Simulation summary

| Crystal | Symmetry | Case | experiment | Theory | Remark | Result |
|---|---|---|---|---|---|---|
| La2HfN | Immm | - | - | rVV10 | - | average DOS within approximately ±0.2 eV of the Fermi level 0.910 states/eV per atom; mean Fermi speed 2.943 10⁵ m/s |
| MgCd2Hg2Se5 | I-4m2 | - | - | r2SCAN | - | wavenumber of the lowest-lying optical phonon at the Brillouin zone centre (negative if imaginary) 16.23 cm-1 |
| Ca2LaTaO6 | C2/m | - | - | PBEsol | - | harmonic mean of the directional hole effective masses 2.182 m_0; Hill shear modulus 52.29 GPa; Young's modulus (Voigt–Reuss–Hill average) 139.3 GPa; ν_H 0.333; longitudinal sound velocity v_l (polycrystalline) 5.966 km/s |
| beta-AuSe | - | +1.5% uniaxial strain along [001] | unstrained AuSe (α, C2/m): band gap 0.6 eV (bulk) | r²SCAN-L | - | calculated band gap 0.00 eV |
| Li3ReO4 | I-42m | at 10 GPa | - | HSE06 | - | volume 9.5 Å^3/atom |
| LiAlO2 | P3m1 | - | LiAlO2 (P41212): formation enthalpy -1190 kJ/mol (298 K, Kubaschewski's thermochemical tables) | LDA | doubtful: it includes the strain energy of another functional's geometry | formation energy per atom -3.05 eV atom⁻¹ |
| CuAu-ordered InGaP2 | P-4m2 | - | InGaP2 (phase not stated): band gap 1.83 eV (p-type) | HSE06 | - | calculated band gap 1.78 eV |
| Li2TeIBr5 | Cm | +2% uniaxial strain along [100] | - | HSE06+D3 | - | lattice parameter a 7.025 Å; unit-cell edge length b 11.78 Å; unit cell dimension c 6.580 Å; density ρ 4.080 g/cc; mean NN distance 2.673 Å; smallest first-neighbour distance of iodine 2.848 Å |
| La2TaNb3Au4 | C222 | - | - | SG4 | - | average DOS within approximately ±0.2 eV of the Fermi level 1.289 states/eV per atom |
| LaPdAs | I41md | - | - | r2SCAN | - | average DOS within approximately ±0.2 eV of the Fermi level 0.381 states/eV per atom |
| MgZnO2 | P4/mmm | +0.5% uniaxial strain along [110] | - | r2SCAN | - | volume 9.6 Å^3/atom |
| NaSbO2 | C2/c | - | - | TPSS | - | harmonic mean of the directional hole effective masses 1.003 m_0 |